r²SCAN run on Ag3Al2Au3 (P-62m, hexagonal) (remark: doubtful: two programs disagree under PBEsol) finished: unit-cell parameter c = 2.892 Å
r²SCAN run on Al5C3N (P63mc, hexagonal), -3% biaxial strain in the (10-10) plane finished: unit-cell parameter c = 21.03 Å, volumetric mass density = 3.161 g/cm^3, nearest-neighbor distance averaged over all atoms = 1.889 Å, shortest Al nearest-neighbour distance = 1.807 Å, longest Al–neighbour distance in the first coordination sphere = 2.064 Å, relative change in the (10-10) interplanar spacing = 1.662 %; vs measured: unstrained Al5C3N (P63mc): density = 3.039 g/cm³ (X-ray density, X-ray diffraction); unstrained Al5C3N (hexagonal, P63mc): a = 3.287, c = 21.634 Å
r²SCAN run on AgTiZr (I4mm, tetragonal), -2% uniaxial strain along [100] finished: unit-cell parameter c = 11.93 Å, volumetric mass density = 7.189 g/cm^3, nearest-neighbor distance averaged over all atoms = 2.871 Å, shortest Ti nearest-neighbour distance = 2.829 Å, longest Ti–neighbour distance in the first coordination sphere = 3.124 Å, average strain perpendicular to the loading direction = 0.661 %
r²SCAN run on BiO12Y6 (R-3, rhombohedral), -1.5% biaxial strain in the (11-20) plane finished: unit-cell parameter c = 9.201 Å, volumetric mass density = 5.955 g/cm^3, nearest-neighbor distance averaged over all atoms = 2.169 Å, shortest O nearest-neighbour distance = 2.082 Å, longest O–neighbour distance in the first coordination sphere = 2.353 Å, relative change in the (11-20) interplanar spacing = 1.393 %
r²SCAN run on CoSn2 (I4/mcm, tetragonal), +1.2% uniaxial strain along [100] finished: unit-cell parameter c = 5.409 Å, volumetric mass density = 9.044 g/cm^3, nearest-neighbor distance averaged over all atoms = 2.711 Å, shortest Co nearest-neighbour distance = 2.704 Å, longest Co–neighbour distance in the first coordination sphere = 2.733 Å, average strain perpendicular to the loading direction = -0.252 %; vs measured: unstrained CoSn2 (I4/mcm): a = 6.364, c = 5.452 Å (single crystal, 300 K, synchrotron single-crystal X-ray diffraction)
r²SCAN run on ordered Rb2Se0.5Te0.5 (R-3m, rhombohedral), -1.2% biaxial strain in the (11-20) plane finished: unit-cell parameter c = 28.41 Å, volumetric mass density = 3.222 g/cm^3, nearest-neighbor distance averaged over all atoms = 3.495 Å, shortest Se nearest-neighbour distance = 3.440 Å, longest Se–neighbour distance in the first coordination sphere = 3.564 Å, relative change in the (11-20) interplanar spacing = 1.159 %
r²SCAN run on H6PdPt (R-3, rhombohedral), +1.6% biaxial strain in the (10-10) plane finished: unit-cell parameter c = 11.71 Å, volumetric mass density = 7.329 g/cm^3, nearest-neighbor distance averaged over all atoms = 1.682 Å, shortest Pd nearest-neighbour distance = 1.719 Å, longest Pd–neighbour distance in the first coordination sphere = 1.727 Å, relative change in the (10-10) interplanar spacing = -1.100 %
r²SCAN run on AlCTi2 (R-3m, rhombohedral), -1.5% biaxial strain in the (11-20) plane finished: unit-cell parameter c = 20.35 Å, volumetric mass density = 4.115 g/cm^3, nearest-neighbor distance averaged over all atoms = 2.270 Å, shortest C nearest-neighbour distance = 2.079 Å, longest C–neighbour distance in the first coordination sphere = 2.103 Å, relative change in the (11-20) interplanar spacing = 0.606 %; vs measured: unstrained AlCTi2 (211 MAX phase, P63/mmc): density = 4.1 g/cm³
r²SCAN run on Mg2NbPd3 (P4/mmm, tetragonal), +2% biaxial strain in the (100) plane finished: unit-cell parameter c = 11.12 Å, volumetric mass density = 7.889 g/cm^3, nearest-neighbor distance averaged over all atoms = 2.779 Å, shortest Mg nearest-neighbour distance = 2.758 Å, longest Mg–neighbour distance in the first coordination sphere = 3.003 Å, relative change in the (100) interplanar spacing = -1.285 %
r²SCAN run on K2NiF4-type Ca2O4Si, -1% biaxial strain in the (100) plane finished: unit-cell parameter c = 11.52 Å, volumetric mass density = 3.913 g/cm^3, nearest-neighbor distance averaged over all atoms = 1.926 Å, shortest Si nearest-neighbour distance = 1.765 Å, longest Si–neighbour distance in the first coordination sphere = 1.797 Å, relative change in the (100) interplanar spacing = 0.758 %; vs measured: unstrained Ca2O4Si (I4/mmm): a = 3.564, c = 11.66 Å (powder); unstrained Ca2O4Si (orthorhombic): density = 2.97 g/cm³ (second of two orthorhombic forms listed)
r²SCAN+D3(BJ) run on gray As (R-3m), -2% uniaxial strain along [11-20] (remark: doubtful) finished: unit-cell parameter c = 10.79 Å; vs measured: unstrained As (α (metallic, rhombohedral), R-3m): a = 3.76, c = 10.548 Å (299 K)
r²SCAN run on C2O6SrZn (R-3, rhombohedral), +1.5% biaxial strain in the (10-10) plane finished: unit-cell parameter c = 16.88 Å, volumetric mass density = 3.861 g/cm^3, nearest-neighbor distance averaged over all atoms = 1.491 Å, shortest Sr nearest-neighbour distance = 2.539 Å, longest Sr–neighbour distance in the first coordination sphere = 2.562 Å, relative change in the (10-10) interplanar spacing = -1.377 %
r²SCAN run on AgInMg2Se4 (I-42m, tetragonal), -0.75% biaxial strain in the (100) plane finished: unit-cell parameter c = 11.68 Å, volumetric mass density = 4.509 g/cm^3, nearest-neighbor distance averaged over all atoms = 2.587 Å, shortest Ag nearest-neighbour distance = 2.662 Å, longest Ag–neighbour distance in the first coordination sphere = 2.662 Å, relative change in the (100) interplanar spacing = 1.040 %
HSE run on BiMgO3 (R-3, rhombohedral), -2% biaxial strain in the (10-10) plane finished: unit-cell parameter c = 14.66 Å, volumetric mass density = 7.190 g/cm^3, nearest-neighbor distance averaged over all atoms = 2.048 Å, shortest Bi nearest-neighbour distance = 2.079 Å, longest Bi–neighbour distance in the first coordination sphere = 2.345 Å, relative change in the (10-10) interplanar spacing = 1.559 %
HSE run on Cd4HgSeTe4 (I-4), -1.2% uniaxial strain along [110] finished: unit-cell parameter c = 6.521 Å, volumetric mass density = 6.079 g/cm^3, nearest-neighbor distance averaged over all atoms = 2.753 Å, shortest Se nearest-neighbour distance = 2.676 Å, longest Se–neighbour distance in the first coordination sphere = 2.678 Å, average strain perpendicular to the loading direction = 0.436 %
r²SCAN run on 4H-CSi, -1.5% biaxial strain in the (10-10) plane finished: unit-cell parameter c = 9.923 Å, volumetric mass density = 3.308 g/cm^3, nearest-neighbor distance averaged over all atoms = 1.866 Å, shortest Si nearest-neighbour distance = 1.865 Å, longest Si–neighbour distance in the first coordination sphere = 1.880 Å, relative change in the (10-10) interplanar spacing = 0.472 %; vs measured: unstrained CSi (4H, P63mc): a = 3.073, c = 10.053 Å (300 K, X-ray diffraction); unstrained CSi (mixed 4H and 6H, P63mc): density = 3.21 g/cm³ (ceramic, sintered with 1.5 wt% C added, about 0.6 wt% O in powder)